According to PBE, Mg3Cd3Zn2S8 [C2/m] (external pressure of 6 GPa) has a cell volume per atom of 17 Å³ per atom.
According to LDA, boron nitride (BN) [P-6m2] has a stiffness matrix element C33 of 41.93 GPa and a stiffness matrix element C44 of 8.18 GPa.
At the HSE06 level, a 2D slab of SrSnF2I2 (remark: doubtful: the step to a band edge, which was taken from another method's bands, may not hold here) shows a VBM depth below vacuum of 6.8 eV.
According to PBE, ferroelectric lithium tantalate [R3c] has an a of 5.191 Å, a cell parameter along the c axis of 13.92 Å, a calculated density of 7.238 g/cm^3 and a ⟨dNN⟩ of 1.956 Å. In experiments on it, a = 5.154, c = 13.776 Å (ferroelectric rhombohedral R3c, 300 K, hexagonal setting, neutron powder diffraction) and the density is 7.45 g/cm³ (3m, single crystal).
According to PBEsol, Li2TiWO6 [R3] has an elastic-constant Debye temperature TD of 437.3 K.
At the optB88-vdW level, TiTaAlC [P63mc] (remark: doubtful: it includes the strain energy of another functional's geometry) shows a formation energy of -0.7 eV/atom.
At the r2SCAN+rVV10 level, MgZn3O4 [Pm-3m] shows a calculated min. direct gap of 2.869 eV. Experiment gives MgZn3O4 (alloy, P63mc) a band gap of 3.83 eV (film, optical absorption).
According to PBEsol, LaBiAl2O6 [I-42m] (uniaxial [001] strain of -1.5%) has a calculated min. direct gap of 2.557 eV.
According to PBEsol, FeCo2Pt [Pmm2] has a net magnetization of 1.6 Bohr magnetons per atom.
At the PET-OMat-S (machine-learned potential) level, ScMg3 [Pm-3m] (on the lattice of ScIn3) shows a Hill-averaged shear modulus GH of 16.43 GPa, an aggregate Young's modulus Y (VRH) of 43.41 GPa, a stiffness matrix element C11 of 45.21 GPa, a stiffness matrix element C12 of 37.96 GPa, a stiffness matrix element C44 of 39.11 GPa and an isotropic Poisson ratio (VRH) of 0.321.
At the r2SCAN level, face-centered cubic cobalt shows a bulk elastic modulus of 217 GPa. As measured, Co (Fm-3m) has a bulk modulus of 187 GPa (fcc).
At the PBEsol level, cuprostibite (dicopper antimonide) (uniaxial [110] strain of -1%) shows an electronic DOS in a window of about ±0.2 eV centered on the Fermi energy of 0.286 states/eV per atom, a ΔE vs. the undeformed cell of 0.437 meV per atom and a tension-positive uniaxial stress of -0.917 GPa.
According to rSCAN, alpha-magnesium (-3.6% biaxial strain parallel to (11-20)) (remark: without LO-TO splitting) has a highest phonon wavenumber at q = 0 (without LO–TO splitting) of 285 1/cm. As measured, unstrained Mg (hcp, P63/mmc) has a highest zone-centre phonon of 7.23 THz (290 K, Γ3+ mode, from force-constant fit to measured phonon data).
At the MACE-MPA-0 (machine-learned potential) level, YFe3 [R-3m] (biaxially strained by +1.6% in the (0001) plane, cell otherwise fixed) shows a ΔE vs. the undeformed cell of 5.780 meV per atom and a mean in-plane stress σ∥ (positive = tensile) of 3.663 GPa.
At the PET-OMat-S (machine-learned potential) level, Ti2CoCu [P4mm] shows a formation energy of -0.2 eV/atom.
According to LDA, CdGa2Bi2 [Cmmm] has an electronic DOS in a window of about ±0.2 eV centered on the Fermi energy of 0.494 states/eV per atom.
According to PBE, ordered Zr0.5Ti0.5N [P4/mmm] (uniaxial [001] strain of -1.5%) has an a of 3.160 Å, a cell parameter along the c axis of 4.372 Å, a calculated density of 6.355 g/cm^3, a ⟨dNN⟩ of 2.186 Å, a shortest Ti–X distance (X in the first shell) of 2.186 Å and a maximum first-shell Ti–neighbour separation r_max of 2.235 Å.
At the LDA level, Sn2CGe [R3m] (uniaxial [1-100] strain of +2%) shows a calculated band gap Eg of 0.0 eV.
At the PBE level, a 2D slab of tin diselenide (SnSe2) (strained +1.2% along both in-plane axes) shows a ΔE vs. the undeformed cell of 2.716 meV per atom and an average in-plane stress (tensile positive) of 0.830 N/m.
According to r2SCAN, BaScBO3F2 [P-62c] has a hole effective mass (harmonic mean over directions) of 4.307 mₑ, a Hill-averaged shear modulus GH of 33.68 GPa, an aggregate Young's modulus Y (VRH) of 86.95 GPa, a stiffness matrix element C11 of 126.0 GPa and a stiffness matrix element C12 of 74.87 GPa.
At the r2SCAN+D4 level, trigonal selenium (remark: doubtful: it relaxed to a cell whose proportions differ from the given one's by over 8%) shows a Hill-averaged shear modulus GH of 10.24 GPa, an aggregate Young's modulus Y (VRH) of 25.92 GPa, a structural energy difference relative to the Pm-3m form of -222.8 meV per atom and an isotropic Poisson ratio (VRH) of 0.266. In the lab, it shows a shear modulus of 9.2 GPa (hexagonal, 300 K, Voigt-Reuss-Hill average of measured single-crystal constants), a Young's modulus of 23.4 GPa (trigonal, isotropic value calculated from elastic data) and a Poisson's ratio of 0.27 (trigonal, isotropic value calculated from elastic data).
According to LDA, MnFePt6 [P4/mmm] has a cell volume per atom of 14 Å³ per atom.
At the HSE06@PBE level, Pb2SeSO6 [Pm] shows a calculated band gap Eg of 4.1 eV.
At the WC level, CoPdNiSi6 [Imm2] shows an electronic DOS in a window of about ±0.2 eV centered on the Fermi energy of 0.171 states/eV per atom.
According to PBE, Er3Mn2Ge3 [Cmcm] has a formation energy of -0.6 eV/atom.
According to PBEsol, GeSi2N4 [Pm] has a hole effective mass (harmonic mean over directions) of 1.181 mₑ.
According to LDA, beta-Ga2O3 [C2/m] (+1% uniaxial strain along [010]) has a calculated band gap Eg of 1.8 eV. In experiments on unstrained Ga2O3 (C2/m), the band gap is 4.9 eV (bulk).
According to PBE, GaAlO3 [Cm] (uniaxial strain ∥ [100]: +4.5%, transverse dimensions constant) has a calculated band gap Eg of 2.7 eV. Experiment gives GaAlO3 (alloy, R-3c) a band gap of 6.45 eV (film, XPS energy-loss onset).
At the GW (G0W0@PBEsol) level, lithium indium oxide (LiInO2) [P4/nmm] (-0.75% biaxial strain parallel to (001)) shows a calculated min. direct gap of 2.622 eV.
According to HSE06@PBE, MgI2O6 [P3] has a calculated band gap Eg of 4.6 eV.
At the r2SCAN level, SrGaSnH [P3m1] shows a cell volume per atom of 22 Å³ per atom. As measured, it has a volume of 22.59 Å³/atom (diffraction).
According to PET-MAD-S 1.6+D3(BJ) (machine-learned potential), MoAsBr [R3m] (at 2 GPa) has a lowest zone-center optical phonon frequency (negative if imaginary) of 148.0 1/cm.